{"compound": "tetragonal TiO2", "space_group": "P4_2/nmc", "measured": "TiO2 (P42/mnm): volume = 10.41 Å³/atom (diffraction)", "method": "PET-OMAD-S (machine-learned potential)", "volume [Å³ per atom]": 10}
{"compound": "rhombohedral InSbSe3", "space_group": "R3m", "system": "2D sheet, layer number N = 1", "method": "HSE06@PBE", "remark": "doubtful", "ionization potential [eV]": 5.5}
{"compound": "orthorhombic Ta4Nb4CP7", "space_group": "Imm2", "method": "PBEsol", "formation energy [eV per atom]": -0.9}
{"compound": "zinc-blende AlAs (110)", "space_group": "F-43m", "system": "14.1 Å thick layer", "measured": "AlAs (F-43m): ionisation energy = 6 eV", "method": "PBE", "ionization potential [eV]": 5.2}
{"compound": "tetragonal Co2B (101)", "space_group": "I4/mcm", "system": "6.5 Å thick layer", "method": "PBE", "surface energy [J/m²]": 2.7}
{"compound": "TaVRu2", "space_group": "P4/mmm", "system": "(110) surface, 10.3 Å film", "method": "rSCAN", "remark": "doubtful: it includes the strain energy of another functional's geometry", "surface energy [J/m²]": 2.7}
{"compound": "orthorhombic ZnGeN2", "measured": "band gap = 3.2 eV (powder, diffuse reflectance at room temperature)", "method": "PBEsol", "calculated band gap [eV]": 1.8}
{"compound": "monoclinic Mg2Ge3O8", "space_group": "C2/m", "method": "rigid-ion Morse (force field)", "bulk modulus [GPa]": 160}
{"compound": "trigonal ordered Mg0.5Zn0.5Se (11-20)", "space_group": "P3m1", "system": "10.4 Å thick layer", "method": "PBE", "mean distance to the nearest neighbour [Å]": 2.483, "distance between the film's outermost nuclei [Å]": 8.816, "shortest distance between two atoms [Å]": 2.400}
{"compound": "rhombohedral ordered Ge0.75Si0.25 (11-20)", "space_group": "R3m", "system": "H-passivated thin film, t = 6.0 Å", "method": "HSE06@PBE", "calculated band gap [eV]": 2.0}
{"compound": "rhombohedral HfTaC2 (11-20)", "space_group": "R-3m", "system": "9.6 Å thick layer", "method": "PBEsol", "work function [eV]": 3.8}
{"compound": "TiSe2", "system": "neutral Se vacancy in a sheet, 36-site supercell", "method": "PBEsol", "height between the outermost atoms [Å]": 3.298, "mean outward shift of the defect site's first shell of neighbours [Å]": 0.374, "largest shift of a host atom [Å]": 0.375}
{"compound": "tetragonal Ru2HgSi (110)", "space_group": "P4/mmm", "system": "6.2 Å thick layer", "method": "PBE", "density of states within about 0.2 eV of the Fermi level [states/eV per atom]": 1.054}
{"compound": "NiGe", "system": "film with its surfaces parallel to the (001) planes, roughly 9 angstroms thick", "method": "r2SCAN", "remark": "doubtful", "density of states within about 0.2 eV of the Fermi level [states/eV per atom]": 0.455}
{"compound": "filled skutterudite LaFe4P12", "system": "substitutional Se impurity at the P site, 1 in every 24 substituted", "method": "PBE", "lattice constant a [Å]": 7.852, "mean distance from the doped site to its 4 nearest neighbours [Å]": 2.389, "change in volume per atom [%]": 0.974}
{"compound": "monoclinic IrWO5", "space_group": "Pm", "method": "PBE", "density of states within about 0.4 eV of the Fermi level [states/eV per atom]": 0.290, "largest spin moment on one atom [μB]": 0.000}
{"compound": "tetragonal TiV4Si3 (101)", "space_group": "I4/mcm", "system": "4.2 Å thick layer", "method": "LDA", "density of states within about 0.2 eV of the Fermi level [states/eV per atom]": 0.976}
{"compound": "In3PAsSb", "system": "film with its surfaces parallel to the (100) planes, ~9 Å slab cut parallel to the {100} planes of the tetragonal parent structure", "method": "PBE", "lattice constant a [Å]": 4.431, "lattice constant b [Å]": 18.75, "mean distance to the nearest neighbour [Å]": 2.650, "height between the outermost atoms [Å]": 7.299}
{"compound": "W2HfSnS8", "space_group": "C2/m", "method": "PBEsol", "volume [Å³ per atom]": 21}
{"compound": "trigonal ZrSe2", "space_group": "P-3m1", "system": "biaxially strained by +1% in the (0001) plane", "measured": "unstrained ZrSe2 (CdI2 type, P-3m1): a = 3.79, c = 6.18 Å", "method": "PBE+D3(BJ)", "lattice constant a [Å]": 3.776, "lattice constant c [Å]": 6.012}
{"compound": "hexagonal LiZn3 (0001)", "space_group": "P6_3/mmc", "system": "4.3 Å thick layer", "method": "PBEsol", "surface energy [J/m²]": 0.9}
{"compound": "Au", "space_group": "Fm-3m", "system": "(110) surface, 13.2 Å film", "measured": "work function = 5.2 eV (fcc, single crystal, (110) face)", "method": "PBE", "work function [eV]": 5.0}
{"compound": "W3MoN4", "space_group": "P-6m2", "system": "C substituting for N (next to 6 W), 1 in 12", "method": "r2SCAN", "density of states within about 0.4 eV of the Fermi level [states/eV per atom]": 0.493}
{"compound": "ZrTiSi4", "space_group": "Amm2", "system": "(010) surface, 5.4 Å film", "method": "LDA", "work function [eV]": 4.7}
{"compound": "trigonal ordered In0.5Al0.5As0.5Sb0.5", "space_group": "P3m1", "system": "neutral Sb vacancy, vs. pure elements, 36 atoms/cell", "method": "PBEsol", "remark": "doubtful", "formation energy [eV]": 3.0}
{"compound": "hexagonal CoAg", "space_group": "P-6m2", "method": "PBE", "formation energy [eV per atom]": 0.4}
{"compound": "cubic ordered Si0.25Ge0.75C", "space_group": "P-43m", "method": "PBE", "volume [Å³ per atom]": 12}
{"compound": "CsCl-type AgSc (110)", "system": "14.4 Å thick layer", "method": "PBEsol", "mean distance to the nearest neighbour [Å]": 2.855, "distance between the film's outermost nuclei [Å]": 12.01, "shortest distance between two atoms [Å]": 2.811}
{"compound": "cubic PdAu7", "space_group": "Fm-3m", "method": "SevenNet-l3i5 (machine-learned potential)", "bulk modulus [GPa]": 151}
{"compound": "monoclinic Bi3SbS2Te4", "space_group": "Cm", "system": "2D sheet, layer number N = 1", "method": "PBEsol+D3(BJ)", "remark": "doubtful", "ionization potential [eV]": 5.2}
{"compound": "fcc La", "space_group": "Fm-3m", "measured": "volume = 37.30 Å³/atom (diffraction)", "method": "SevenNet-0 (machine-learned potential)", "volume [Å³ per atom]": 37}
{"compound": "H4NF-I", "system": "neutral H vacancy (site 1 of 2), 36-site supercell", "method": "r2SCAN", "net spin moment of the cell [μB]": 1}